DFT results

According to PBEsol, WAl5 (P6322) has a stiffness matrix element C33 of 296.6 GPa, a stiffness matrix element C44 of 111.8 GPa, a νH of 0.192, a vL (polycrystal) of 6.826 km s⁻¹, a polycrystalline transverse sound velocity of 4.215 km s⁻¹ and an elastic-constant Debye temperature TD of 559.3 K.
At the PBE0@PBE level, wurtzite zinc oxide shows a theoretical smallest direct gap of 3.324 eV. Experiment gives ZnO (P63mc) a band gap of 3.4 eV (wurtzite, 300 K).
According to PBEsol, 2H-AgInO2 (P63/mmc) (remark: doubtful: the gap is so narrow that the bands may be inverted) has an electron effective mass of 0.30 m_0.
According to PBEsol, zinc-blende BP (F-43m) (+3.38% shear strain between [110] and [001]) has a directionally averaged hole effective mass (harmonic mean) of 0.289 m_0, a G_Hill of 163.1 GPa, an E_Hill of 370.3 GPa, an energy difference ΔE with respect to the unstrained lattice of 7.721 meV per atom and a σ_shear of 6.338 GPa. Experimentally, unstrained BP (F-43m) has a shear modulus of 136 GPa and a Young's modulus of 324 GPa.
At the LDA level, Ga2InCu3O6 (C2/m) (remark: doubtful: it includes the strain energy of another functional's geometry) shows a formation energy of -1.50 eV per atom.
At the r2SCAN level, TiS (P4/nmm) shows an ab-plane ρ × λ of 6.012 10⁻¹⁶ Ω m² and a c-axis resistivity–mean free path product of 56.69 10⁻¹⁶ Ω m².
At the SevenNet-0 (machine-learned potential) level, HfWN2 (P-6m2) shows a G_Hill of 113.5 GPa, an E_Hill of 315.4 GPa, a stiffness matrix element C11 of 628.4 GPa, a stiffness matrix element C12 of 372.4 GPa, a stiffness matrix element C13 of 352.4 GPa and a stiffness matrix element C33 of 933.4 GPa.
At the PBEsol level, CuMgPdSn (F-43m) shows a theoretical energy band gap of 0.00 eV.
According to PBEsol, beryllium sulfate (I-4) (-1% equibiaxial strain in (001)) has an incompressibility of 34 GPa.
According to PBEsol, ordered Ga0.5Al0.5N (P3m1) has a unit cell dimension a of 3.146 Å, a unit-cell parameter c of 5.097 Å, a density ρ of 4.739 g/cm³ and a mean distance to the closest neighbouring atom of 1.909 Å.
At the LAK level, antiperovskite Sc3AlC (Pm-3m) shows a volume per atom of 18.6 Å³ per atom.
According to PBE, zinc-blende silicon carbide (+2% equibiaxial strain in (110)) has a volume per atom of 10.9 Å³ per atom. As measured, unstrained SiC (F-43m) has a volume of 10.35 Å³/atom (diffraction).
According to PBEsol, Al2InN3 (P3m1) has an incompressibility of 173 GPa.
According to PBEsol, K (Im-3m) (-0.8% biaxial strain in the (110) plane) has a volume per atom of 70.4 Å³ per atom. Experimentally, unstrained K (Im-3m) has a volume of 72.23 Å³/atom (78 K, diffraction).
At the MACE-MPA-0 (machine-learned potential) level, D022 titanium trialuminide shows a volume per atom of 15.6 Å³ per atom.
According to PBEsol, NaMgAs (P4/nmm) (+1% biaxial strain in the (001) plane) (remark: without LO-TO splitting) has a top zone-centre optical mode of 305 1/cm.
According to GW (G0W0 from PBE), cubic strontium fluoride has a theoretical energy band gap of 10.18 eV.
According to PBEsol, AgMo3 (P4/mmm) has a lowest optical-branch frequency at the BZ center (negative for an imaginary mode) of 70.19 1/cm.
At the r2SCAN level, hcp zirconium (uniaxial strain ∥ [11-20]: +1.2%) (remark: doubtful) shows a mean Fermi speed of 3.417 10⁵ m/s.
At the WC level, B1 cadmium telluride (remark: doubtful: it includes the strain energy of another functional's geometry) shows a total energy per atom referenced to the zinc-blende (B3) structure of 112.4 meV per atom.
At the SevenNet-0 (machine-learned potential) level, CsCl-type RuZr shows an incompressibility of 184 GPa.
At the SevenNet-l3i5 (machine-learned potential) level, Ru3Cu (P4/mmm) shows a stiffness matrix element C44 of 142.9 GPa, a νH of 0.361, a vL (polycrystal) of 6.041 km s⁻¹, a polycrystalline transverse sound velocity of 2.818 km s⁻¹ and an elastic-constant Debye temperature TD of 396.1 K.
According to PET-OMat-S (machine-learned potential), lanthanum hexaboride (Pm-3m) (at 5 GPa) has a volume per atom of 10.0 Å³ per atom. Experiment gives LaB6 (Pm-3m) at ambient pressure a volume of 10.26 Å³/atom (diffraction).
According to PBEsol, GaPtLi2 (F-43m) has a density of electronic states g(E) within roughly 0.2 eV on either side of the Fermi level of 0.335 states/eV per atom, a mean Fermi speed of 8.752 10⁵ m/s, a G_Hill of 36.56 GPa, an E_Hill of 96.93 GPa, a stiffness matrix element C11 of 111.9 GPa and a stiffness matrix element C12 of 83.12 GPa.
According to PBEsol, NbWMo2 (Fm-3m) (remark: doubtful) has a λep of 0.290.
According to Stillinger-Weber (force field), ordered ZnS0.5Te0.5 (R3m) (+2.25% equibiaxial strain in (0001)) has an energy difference ΔE with respect to the unstrained lattice of 13.95 meV per atom and an avg. in-plane stress (+ = tension) of 3.831 GPa.
At the PBEsol level, Hg2Y (P6/mmm) (remark: without LO-TO splitting) shows a top zone-centre optical mode of 137 1/cm.
At the PBEsol level, HfN (P63/mmc) (on the lattice of NbN) (remark: doubtful) shows a mean Fermi speed of 5.529 10⁵ m/s.
At the PBEsol level, AlIn2N3 (P-3m1) (strained +1.5% in shear between [0001] and [11-20]) shows an energy difference ΔE with respect to the unstrained lattice of 0.858 meV per atom and a σ_shear of 1.662 GPa.
At the PBEsol level, Heusler ZrNi2In (Fm-3m) shows a density of electronic states g(E) within roughly 0.2 eV on either side of the Fermi level of 0.800 states/eV per atom, a mean Fermi speed of 3.301 10⁵ m/s, a G_Hill of 60.58 GPa, an E_Hill of 161.0 GPa, a stiffness matrix element C11 of 212.7 GPa and a stiffness matrix element C12 of 129.1 GPa.
According to r2SCAN, Mg2FeBr6 (Fm-3m) has a net spin moment of 0.47 Bohr magnetons per atom.
At the LDA level, InFe2V (Fm-3m) (lattice parameters set to VFe2Al values) (remark: doubtful: the average over energy may be far from the value at the Fermi level itself, and can even change the other way) shows a density of electronic states g(E) within roughly 0.2 eV on either side of the Fermi level of 0.343 states/eV per atom.